compound & symmetry & system & functional & remark & volume [Å³/atom] & observed \\
\hline
SnGe3S2Te2 & R-3m & - & MACE-MPA-0 (machine-learned potential) & - & 24.8 & - \\
W₃MoSi₈ & Cmmm & - & PBEsol & - & 13.4 & - \\
skippenite (Bi2Se2Te) & R-3m & - & GFN1-xTB (tight binding) & - & 27.3 & volume 29.43 Å³/atom (diffraction) \\
Ca₂Ag₇AuP₄ & Pm & under biaxial strain of -2.4% in the (001) plane & SevenNet-l3i5 (machine-learned potential) & - & 18.9 & - \\
Au2CuBiO4 & P1 & - & PBEsol & - & 15.9 & - \\
Nb₃SnC & Cmcm & - & PET-OMat-S (machine-learned potential) & - & 16.5 & - \\
NaGdO₂ & R3̄m & - & PBEsol & - & 14.2 & NaGdO2 (I41/amd): volume 14.28 Å³/atom (diffraction) \\
Gd3Cd7 & Cmmm & - & HSE06 & - & 24.4 & - \\
Xe & Fmmm & - & LDA & - & 54.4 & - \\
La₂Mg₅Si₃ & P4mm & - & PET-MAD-S 1.6 (machine-learned potential) & - & 22.7 & - \\
Ti₆Mo₇ & R3̄m & - & PBEsol & - & 16.4 & - \\
Mg₂Sc₂Co & I4/mmm & under 8 GPa pressure & BEEF-vdW & - & 18.0 & - \\
SrWO₄ & P2/c & [001] axis strained uniaxially by -1.5% & PBEsol & - & 13.8 & - \\
TaW₃Cu₂ & Cmmm & [010] axis strained uniaxially by -3% & EAM (force field) & doubtful: it relaxed to a cell whose proportions differ from the given one's by over 8% & 15.1 & - \\
MgPt₅Sn & P4/mmm & - & HSE06 & - & 16.9 & - \\
Cd₂GePbP₄ & I4̄ & - & SevenNet-0 (machine-learned potential) & - & 25.9 & - \\
Ba2CuAgSb2 & P-6m2 & -2% uniaxial strain along [11-20] & r2SCAN & - & 30.4 & - \\
In6GaP7 & R3 & - & PBEsol & - & 24.6 & - \\
CaRuO₄ & I4₁/amd & - & r2SCAN & - & 14.8 & - \\
TiPdGe & P6̄2m & [0001] axis strained uniaxially by +1.6% & PBEsol & - & 15.3 & unstrained TiPdGe (P-62m): volume 15.52 Å³/atom (293 K, diffraction) \\
V₂MoSe₄Te₂ & P6̄m2 & - & rev-vdW-DF2 & - & 22.3 & - \\
CaYSe2 & R-3m & - & r2SCAN & - & 24.8 & - \\
Sn2Pb3STe4 & C2/m & - & r2SCAN & - & 32.1 & - \\
SrCu₂O₃ & Cmmm & [001] axis strained uniaxially by -3% & MACE-MPA-0 (machine-learned potential) & - & 13.3 & - \\